* BrLaSe (P4/nmm, no. 129): B3LYP theoretical band gap 2.04 eV
* K₂PbSSe (P2₁/m, no. 11): r²SCAN+rVV10 theoretical band gap 1.42 eV
* CrPdFe4 (F-43m): AM05 theoretical band gap 0.00 eV
* MgRhZr₂ (P4mm, no. 99): DFT (r2SCAN) theoretical band gap 0.00 eV
* Ba₂Lu₂O₅ (P4/mmm, no. 123), +1.5% biaxial strain in the (001) plane: DFT-PBEsol theoretical band gap 2.03 eV
* AsMg₂O₆Sb (Cmcm, no. 63): DD-PBE0 theoretical band gap 5.48 eV
* AgAu₄Sb₃Sr₂ (P-4m2, no. 115): hybrid DFT (HSE06) theoretical band gap 0.00 eV
* hcp Zn, started as hcp: hybrid DFT (HSE06) theoretical band gap 0.00 eV; vs experimental value: band gap = 0 eV (a metal, no gap)
* Br₆GeLi₂Sn (R3, no. 146): DFT (LDA) theoretical band gap 2.39 eV
* wurtzite BeO (P63mc), +1.5% biaxial strain in the (11-20) plane: DFT (LDA) theoretical band gap 7.41 eV; vs experimental value: unstrained BeO (wurtzite, P63mc): band gap = 10.6 eV
* CdSSeZn (Pmc2₁, no. 26): hybrid DFT (HSE06) theoretical band gap 2.29 eV; vs experimental value: Cd0.5Zn0.5S0.5Se0.5 (wurtzite, P63mc): band gap = 2.43 eV (film, 300 K, optical transmission)
* Mg2Ge (P4/nmm): TASK theoretical band gap 0.00 eV; vs experimental value: Mg2Ge (antifluorite, Fm-3m): band gap = 0.54 eV (298 K)
* AsGe₂PRu₄Sr₂ (Amm2, no. 38), +2% biaxial strain in the (100) plane, other dimensions held: AM05 theoretical band gap 0.00 eV
* MgCu2GeSe3Te (Cm), on the lattice of MgCu2SiSe3Te: r²SCAN+D3(BJ) theoretical band gap 0.50 eV
* S₃Ti (Cmcm, no. 63), +0.75% biaxial strain in the (010) plane: HSE06+D3(BJ) theoretical band gap 0.96 eV; vs experimental value: unstrained S3Ti (P21/m): band gap = 1.07 eV (optical absorption)
* SrCdAsI (R-3m), -1% biaxial strain in the (0001) plane: HSE06+D3(BJ) theoretical band gap 1.70 eV
* CaPt₂Y (P4/mmm, no. 123), +1.5% uniaxial strain along [001]: hybrid DFT (HSE06) theoretical band gap 0.00 eV
* GeHfO4 (P21/c): WC theoretical band gap 2.45 eV
* BaCaHP (P6₃mc, no. 186): DFT (LDA) theoretical band gap 1.61 eV
* GaAlBiSb (Cc): HISS theoretical band gap 0.91 eV
* MoRu₂W (I4/mmm, no. 139): DFT (r2SCAN) theoretical band gap 0.00 eV
* Cs3TaS2Se2 (Fmm2), -1% biaxial strain in the (001) plane: DD-r²SCANH theoretical band gap 4.58 eV
* InGaBSb3 (Cc): HISS theoretical band gap 1.09 eV
* scheelite CaO₄W: DFT (r2SCAN) theoretical band gap 4.60 eV
* LaAlSeS (Pm), -0.8% biaxial strain in the (001) plane: HISS theoretical band gap 0.87 eV
* Rh7Ga (Fm-3m), on the lattice of Co7Ga: PBEsol+DMFT theoretical band gap 0.00 eV
* AgInZr (P6₃/mmc, no. 194), on the lattice of MgZrAg: LAK theoretical band gap 0.00 eV
* PS₃Sn (R-3, no. 148), -3% uniaxial strain along [11-20], other dimensions held: DFT (r2SCAN) theoretical band gap 1.60 eV
* HK₃O₄Se (P-43m, no. 215): hybrid DFT (HSE06) theoretical band gap 4.09 eV
* Ca2PdAgP2 (P-6m2), on the lattice of Ca2PdCuP2: hybrid DFT (HSE06) theoretical band gap 0.00 eV
* CdHgSe₂Te₄Zn₄ (P2, no. 3): hybrid DFT (HSE06) theoretical band gap 0.67 eV
* Al₂Pt (I4/mcm, no. 140): HISS theoretical band gap 0.00 eV; vs experimental value: Al2Pt (Fm-3m): band gap = 0 eV (a metal, no gap)